Simulation summary

| formula | symmetry | functional | theoretical bandgap energy [eV] | observed |
|---|---|---|---|---|
| spinel Sc2CdSe4 | - | HSE06 | 1.37 | - |
| orthorhombic Zn3As2O6 | No. 55 | r2SCAN | 3.90 | - |
| cubic Al3Y12O5 | No. 230 | r2SCAN | 0.00 | - |
| monoclinic HfSi2O6 | No. 15 | G0W0 with spin-orbit coupling | 8.96 | - |
| orthorhombic SnScCuS3 | No. 36 | HSE06 | 1.90 | - |
| ScIn15Te8Se16 | Cm | HSEsol | 2.22 | - |
| hexagonal Ru2CaBa3O9 | No. 194 | r2SCAN | 1.43 | - |
| triclinic Ga16Cu15NaTe16S16 | No. 1 | r2SCANh | 1.62 | - |
| monoclinic RhI3 | No. 12 | r2SCAN+D4 | 1.18 | optical gap 1.2 eV (powder) |
| orthorhombic Ta2Bi2CaO9 | - | HSE06 | 4.21 | - |
| cubic Pd2K | No. 227 | r2SCAN | 0.00 | - |
| tetragonal BiAg3Te4 | No. 121 | r2SCAN+rVV10 | 0.00 | - |